compound  space group  case  lab value  theory  remark  result
trigonal AlGa4In3Se8  #156  -  -  PBE+D3(BJ)  -  hole effective mass m_h* harmonically averaged over directions 0.206 m₀
monoclinic Ge4O8SnW  #10  -  -  RPBE  -  density of electronic states g(E) within roughly 0.4 eV on either side of the Fermi level 0.192 states/eV per atom
monoclinic Co2O4PdPt  #10  (010) plane strained biaxially by +1.5%  -  PET-MAD-S 1.6 (machine-learned potential)  -  E_strained − E_unstrained 7.557 meV atom⁻¹; average of the two in-plane principal stresses (tension taken as positive) 7.761 GPa
rhombohedral AsGaIn3P3  #160  (0001) biaxial strain, ε_∥ = +2%, ε_⊥ = 0  -  LAK  -  theoretical E_g 0.7 eV
HfZrO4  P21/m  +3.38% shear strain between [001] and [010]  -  DFT (PBE)  -  E_strained − E_unstrained 2.313 meV atom⁻¹; shearing stress (τ) 1.903 GPa
orthorhombic B4W  #71  (001) plane strained biaxially by +1.5%  -  DFT (r2SCAN)  -  density of electronic states g(E) within roughly 0.2 eV on either side of the Fermi level 0.081 states/eV per atom; E_strained − E_unstrained 7.765 meV atom⁻¹; average of the two in-plane principal stresses (tension taken as positive) 9.383 GPa
pilsenite (Bi4Te3)  -  (0001) plane strained biaxially by +1.5%  -  SevenNet-0+D3(BJ) (machine-learned potential)  -  E_strained − E_unstrained 1.224 meV atom⁻¹; average of the two in-plane principal stresses (tension taken as positive) 0.364 GPa
tetragonal AgBi2  #139  -  -  WC  -  density of electronic states g(E) within roughly 0.2 eV on either side of the Fermi level 0.522 states/eV per atom; Fermi-surface average of v_F 9.252 10⁵ m/s
Sc3Ta3Cd2  P-4m2  -1% biaxial strain in the (100) plane  -  DFT (PBE)  -  atomic volume 20 Å3/atom
cubic AlO6TiY2  #225  -  -  DFT (PBEsol)  -  mass density 5.440 g/cc; average nearest-neighbor distance 2.009 Å; cell length a 7.522 Å; mean Y-site bond distance (CN = 12) 2.660 Å
rhombohedral CaF2O2Zr  #160  -  -  SevenNet-0 (machine-learned potential)  -  B_0 124 GPa
B1 SSr  -  -  smallest direct gap = 4.83 eV (NaCl structure, 2 K, at X)  GW (G₀W₀@LDA)  -  theoretical minimum direct band gap 4.639 eV
tetragonal FeO6Sr2Ti  #123  same cell size and shape as Sr2RuFeO6  -  DFT (r2SCAN)  -  theoretical E_g 0.0 eV
monoclinic NiPS3  #12  under uniaxial strain of +3% in the [100] direction, other dimensions fixed  -  PBE+D3(BJ)  not the ground state  magnetic moment per atom 0.4 μB/atom
trigonal Co2Ni2PdPt  #156  +1.6% uniaxial strain parallel to [0001]  -  r2SCAN+rVV10  -  density of electronic states g(E) within roughly 0.2 eV on either side of the Fermi level 0.987 states/eV per atom; electron spin polarization in an energy window around E_F -70.37 %; maximum spin magnetic moment on a single atom 2.112 μB
α-quartz O2Si  #154  (0001) biaxial strain, ε_∥ = +2.4%, ε_⊥ = 0  -  Vashishta (force field)  -  E_strained − E_unstrained 3.820 meV atom⁻¹; average of the two in-plane principal stresses (tension taken as positive) 1.932 GPa
Ga3PAs2  Pmm2  +1% biaxial strain in the (100) plane  -  DFT (PBEsol)  -  electron effective mass 0.05 m₀
ilmenite-type O3SiZn  -  -  O3SiZn (phase not stated): formation enthalpy = -1262 kJ/mol  vdW-DF2  doubtful: it includes the strain energy of another functional's geometry  E_form -2.2 eV per atom
monoclinic Ge3SiSn4  #6  -  -  DFT (PBE)  -  E_form 0.1 eV per atom
orthorhombic GeN2Sn  #46  -  -  GLLB-SC  -  hole effective mass m_h* harmonically averaged over directions 0.604 m₀
rhombohedral Pb2S3SeSn2  #160  -  -  hybrid DFT (HSE06)  -  theoretical E_g 0.4 eV
tetragonal F5KNa2Ni  #127  -  -  DFT (r2SCAN)  -  magnetic moment per atom 0.2 μB/atom
BN  Fmm2  -2.4% uniaxial strain along [100]  unstrained BN (F-43m): volume = 5.91 Å³/atom (diffraction)  rVV10  -  atomic volume 9 Å3/atom
rhombohedral As3Ga7P4  #146  -  -  PET-MAD-S 1.6 (machine-learned potential)  -  B_0 71 GPa